- In4NP2Sb (space group P-4m2): GGA-PBEsol volume per atom 24.9 Å^3/atom
- Ni2In-type Cu$_2$In, under 7.5 GPa pressure: r²SCAN volume per atom 14.1 Å^3/atom
- MnPtPdNi5 (space group Pmmm): SevenNet-0 (machine-learned potential) volume per atom 12.3 Å^3/atom
- ordered In$_{0.5}$Ga$_{0.5}$P$_{0.5}$As$_{0.5}$ (space group Pmm2), uniaxial strain ε = +1.2% along [010]: GGA-PBE volume per atom 25.2 Å^3/atom
- Na$_3$ScI$_6$ (space group Fm$\bar{3}$m): GGA-PBE volume per atom 42.5 Å^3/atom
- Cu6SnSb (space group Pmm2), +1.5% uniaxial strain along [001]: GGA-PBE volume per atom 14.9 Å^3/atom
- ordered Cd$_{0.5}$Zn$_{0.5}$Se$_{0.5}$Te$_{0.5}$ (space group P3m1): Stillinger-Weber (force field) volume per atom 27.8 Å^3/atom
- ordered W$_{0.5}$Mo$_{0.5}$S$_{0.5}$Se$_{1.5}$ (space group Pmn2$_1$), -0.5% equibiaxial strain in (010): PET-MAD-S 1.6+D3(BJ) (machine-learned potential) volume per atom 19.9 Å^3/atom
- ordered PbGe$_{0.5}$Sn$_{0.5}$ (space group P$\bar{6}$m2): r²SCAN volume per atom 34.8 Å^3/atom
- Mo$_3$InSe$_3$ (space group P6$_3$/m), uniaxial strain ε = +1.5% along [11$\bar{2}$0]: PET-OMat-S (machine-learned potential) volume per atom 23.1 Å^3/atom
- AuAg$_2$CuIn$_{12}$ (space group Pmm2), under 0.5 GPa pressure: r²SCAN volume per atom 24.2 Å^3/atom
- PbCu2O3 (space group Cmmm): PET-OMat-S (machine-learned potential) volume per atom 14.0 Å^3/atom
- ordered CdS$_{0.5}$Te$_{0.5}$ (space group Pmmn): PET-MAD-S 1.6 (machine-learned potential) volume per atom 24.1 Å^3/atom
- ScAl$_3$O$_6$ (space group Cm): GGA-PBEsol volume per atom 10.3 Å^3/atom
- CsCl-type FeCo: EAM (force field) volume per atom 11.4 Å^3/atom; vs experimental value: volume 11.66 Å³/atom (diffraction)
- IrCu$_2$Sn (space group R3m), under 2.5 GPa pressure: LDA volume per atom 13.8 Å^3/atom
- WN (space group P$\bar{6}$2m): GGA-PBEsol volume per atom 10.8 Å^3/atom; vs experimental value: WN (P-6m2): volume 10.23 Å³/atom (diffraction)
- Zr$_5$CuPb$_3$ (space group P6$_3$/mcm), under 2 GPa pressure: EAM (force field) (remark: doubtful: it relaxed to a cell whose proportions differ from the given one's by over 8%) volume per atom 25.6 Å^3/atom
- Mo4GaSe4S4 (space group Cm), -1.5% uniaxial strain along [001]: PET-OMat-S (machine-learned potential) volume per atom 19.1 Å^3/atom
- ZnGeN2 (space group P3m1): PET-OMat-S (machine-learned potential) volume per atom 12.0 Å^3/atom; vs experimental value: ZnGeN2 (Pna21): volume 11.40 Å³/atom (diffraction)
- ordered InAs$_{0.5}$Sb$_{0.5}$ (space group P3m1): SevenNet-l3i5 (machine-learned potential) volume per atom 33.0 Å^3/atom
- Sn$_6$C$_5$Ge (space group P3m1), under 4 GPa pressure: PET-OMat-S (machine-learned potential) volume per atom 17.5 Å^3/atom
- ordered WS$_{1.5}$Se$_{0.5}$ (space group P3m1), uniaxial strain ε = +1% along [11$\bar{2}$0]: GFN1-xTB (tight binding) volume per atom 17.6 Å^3/atom
- GaBP$_2$ (space group R3m), +1.6% equibiaxial strain in (0001): PET-OMat-S (machine-learned potential) volume per atom 16.5 Å^3/atom